DFT results

DFT-r2SCAN predicts that Al2InYN4 in I-4 has a G_VRH of 63.07 GPa, an E_VRH of 167.4 GPa, a single-crystal elastic constant C11 of 237.7 GPa, a single-crystal elastic constant C12 of 129.0 GPa and a single-crystal elastic constant C13 of 142.8 GPa. DFT-HSE06 gives zinc-blende InP in F-43m a calculated bandgap energy of 1.41 eV. When it is measured, the band gap is 1.29 eV (zincblende, 300 K). RS-DDH predicts that Rb2Mg2SbBi in P4mm has a calculated minimum direct energy gap of 1.350 eV. vdW-DF2 gives HfVCS in P-6m2 (on the lattice of HfNbCS) a calculated bandgap energy of 0.00 eV. DFT-HSE06 gives Lu2Se3 in R-3c a calculated bandgap energy of 2.89 eV. DFT-r2SCAN gives In2Cu in P4/mmm (remark: without LO-TO splitting) a highest phonon wavenumber at q = 0 (without LO–TO splitting) of 181 cm⁻¹. DFT-r2SCAN gives ScY3O6 in R-3 a cell volume per atom of 14.1 Å^3/atom. DFT (LDA) predicts that hexagonal FeInO3 in P63/mmc (remark: not the ground state) has a net magnetization of 0.54 μB/atom. DFT-r2SCAN gives Al2ZnNiIr2Zr3 in Amm2 (on the lattice of Ti3Ir2NiZnAl2) (remark: doubtful) a λ of 0.589. SevenNet-l3i5 (machine-learned potential) gives PbCdK2O4 in P2/m a G_VRH of 30.69 GPa, an E_VRH of 79.78 GPa, a Poisson's ratio (Voigt–Reuss–Hill average) of 0.300, a longitudinal wave speed c_L in a polycrystal of 4.253 km s⁻¹, an aggregate shear-wave velocity V_S of 2.275 km s⁻¹ and an elastic Debye temperature θ_D of 299.2 K. PBEsol+D3(BJ) predicts that InAuS2 in P-4m2 has a cell volume per atom of 23.1 Å^3/atom. DFT-HSE06 predicts that NbAlSn2O6 in Pmm2 (on the lattice of Pb2AlNbO6) has a calculated minimum direct energy gap of 2.300 eV. DFT-PBEsol gives Mg2ScCu3 in P4/mmm a frequency of the lowest Γ-point optical mode (negative values denote imaginary frequencies) of 100.0 cm⁻¹. GFN1-xTB (tight binding) gives InGa3N4 in R3m (remark: without LO-TO splitting) a highest phonon wavenumber at q = 0 (without LO–TO splitting) of 510 cm⁻¹. DFT-r2SCAN gives CdPbSSe in P63mc (remark: without LO-TO splitting) a highest phonon wavenumber at q = 0 (without LO–TO splitting) of 281 cm⁻¹. AM05 gives ZrGa2 in P6/mmm a cell volume per atom of 17.2 Å^3/atom. Experiment gives ZrGa2 (Cmmm) a volume of 17.69 Å³/atom (diffraction).